DFT results

Calculations on rhombohedral Ba2NF (space group R-3m) with r2SCAN+D4 yield a calculated direct band gap of 1.183 eV. With HSE, we obtain for rhombohedral BeCd2ZnTe4 (space group R3m) (+1% (0001) biaxial strain) a calculated direct band gap of 1.895 eV, an E(ε) − E(0) of 1.514 meV per atom and an average of the two in-plane principal stresses (tension taken as positive) of 0.789 GPa. Calculations on monoclinic Cd2AgInS4 (space group Cm) with SCAN0 yield a calculated direct band gap of 2.060 eV. Calculations on monoclinic Sn2O3 (space group C2/m) with HSE06+D3(BJ) yield a calculated direct band gap of 2.521 eV. With HSE12+SOC, we obtain for trigonal ordered In0.25Ga0.75P0.25Sb0.75 (space group P3m1) a calculated direct band gap of 0.266 eV. Calculations on tetragonal Li3BN2 (space group P42/mnm) (5 GPa) with GGA-PBEsol yield a calculated direct band gap of 3.953 eV. Experiment gives GaS (3-layer polytype, R-3m) a band gap of 2.55 eV (film, room-temperature photoluminescence). Calculations on GaS (space group R-3m) with r2SCAN+D3(BJ) yield a calculated direct band gap of 2.093 eV. With GW (G0W0@r2SCAN), we obtain for orthorhombic Cs2H2FI3 (space group Fmm2) a calculated direct band gap of 5.794 eV. Experimentally, unstrained InN (zincblende, F-43m) has a band gap of 0.61 eV (direct). With HSE, we obtain for cubic InN (space group F-43m) (+2% uniaxial deformation along [110]) a calculated direct band gap of 0.391 eV. Calculations on CuC2N3 (space group Cmcm) (+2% biaxial strain in the (001) plane, other dimensions held) with HSE06+D3 yield a calculated direct band gap of 4.195 eV. Calculations on rhombohedral AsAt3 (space group R-3) (1.5 GPa) with r2SCAN+rVV10 yield a calculated direct band gap of 1.603 eV. With DD-PBE0, we obtain for Cs2GaScO4 (space group P2/m) a calculated direct band gap of 4.227 eV.